{"formula": "MnFe2Co2", "sg": "Imm2", "case": "-1% uniaxial strain along [100]", "xc": "PBEsol", "remark": "doubtful", "mean atomic volume [Å^3/atom]": 10}
{"formula": "ordered Ge0.5Sn0.5C", "sg": "R3m", "case": "+2.4% uniaxial strain along [0001]", "xc": "PET-OMat-S (machine-learned potential)", "mean atomic volume [Å^3/atom]": 15}
{"formula": "NbSnLaKO6", "sg": "F-43m", "case": "at 2.5 GPa", "xc": "PBEsol", "mean atomic volume [Å^3/atom]": 13}
{"formula": "Ge5Si7", "sg": "P3m1", "xc": "PBE", "mean atomic volume [Å^3/atom]": 22}
{"formula": "InAgO", "sg": "Cmme", "xc": "SevenNet-l3i5 (machine-learned potential)", "remark": "doubtful: it relaxed to a cell whose proportions differ from the given one's by over 8%", "mean atomic volume [Å^3/atom]": 20}
{"formula": "In2GaNAs2", "sg": "I-4m2", "xc": "PET-MAD-S 1.6+D3(BJ) (machine-learned potential)", "mean atomic volume [Å^3/atom]": 21}
{"formula": "SnO2", "sg": "Imma", "xc": "PBEsol", "mean atomic volume [Å^3/atom]": 22, "measured": "SnO2 (P42/mnm): volume 11.92 Å³/atom (diffraction)"}
{"formula": "cubic indium phosphide", "sg": "F-43m", "xc": "r2SCAN+D4", "mean atomic volume [Å^3/atom]": 25, "measured": "volume 25.41 Å³/atom (diffraction)"}
{"formula": "ordered Hf0.5Zr0.5Si0.5Ge0.5", "sg": "Pm", "case": "-2% biaxial strain in the (001) plane", "xc": "PBEsol", "mean atomic volume [Å^3/atom]": 17}
{"formula": "AlIn6As7", "sg": "Cm", "case": "-1.6% uniaxial strain along [100]", "xc": "r²SCAN", "mean atomic volume [Å^3/atom]": 27}
{"formula": "2H delafossite copper gallium oxide", "xc": "LDA", "mean atomic volume [Å^3/atom]": 11, "measured": "CuGaO2 (R-3m): volume 11.32 Å³/atom (diffraction)"}
{"formula": "W2TaN3", "sg": "P-62c", "xc": "MACE-MPA-0 (machine-learned potential)", "mean atomic volume [Å^3/atom]": 10}
{"formula": "ordered W0.5Mo0.5", "sg": "Ama2", "case": "-1.2% uniaxial strain along [010]", "xc": "PET-OMat-S (machine-learned potential)", "mean atomic volume [Å^3/atom]": 16}
{"formula": "CrNbGe", "sg": "P-62m", "case": "+3% uniaxial strain along [0001]", "xc": "PBEsol", "mean atomic volume [Å^3/atom]": 14}
{"formula": "GaB3N2P2", "sg": "Amm2", "case": "at 3 GPa", "xc": "LDA", "mean atomic volume [Å^3/atom]": 10}
{"formula": "gallium(III) selenide", "sg": "R-3c", "case": "at 2 GPa", "xc": "PBE", "mean atomic volume [Å^3/atom]": 22, "measured": "Ga2Se3 (Cc) at ambient pressure: volume 24.56 Å³/atom (diffraction)"}